First-principles data

Crystal; Space group; Functional; Remark; Result; expt.
kagome CsTi3Bi5; -; r2SCAN, Reuss's bound, as under hydrostatic pressure; -; bulk modulus 18 GPa; -
β-SeCl4; -; RPBE; it relaxed far from the starting structure; volume 42.2 Å³ per atom; volume 27.18 Å³/atom (diffraction)
CsNbB2O6; Pmn2_1, #31; r2SCAN+D3; -; "lattice constant a 7.562 Å; lattice constant b 3.971 Å; lattice constant c 9.712 Å"; a = 7.527, b = 3.988, c = 9.717 Å (diffraction, on the paper's own axes)
orthorhombic Ba2SiO4; -; PBE0; -; "lattice constant a 7.496 Å; lattice constant b 5.807 Å; lattice constant c 10.285 Å"; a = 7.507, b = 5.811, c = 10.22 Å (powder XRD, on the paper's own axes)
cubic Laves phase ZrCr2; -; r2SCAN+D3; -; spin moment of Cr 2.34 μB; -
alpha-ThC2; -; RPBE; -; volume 15.9 Å³ per atom; volume 14.69 Å³/atom (diffraction)
Pd3P2S8; P-3m1, #164; BEEF-vdW; -; volume 26.2 Å³ per atom; volume 22.54 Å³/atom (diffraction)
AuCu3-type YPd3; -; r2SCAN+rVV10; -; formation energy -0.88 eV per atom; formation enthalpy -316 kJ/mol (direct synthesis calorimetry)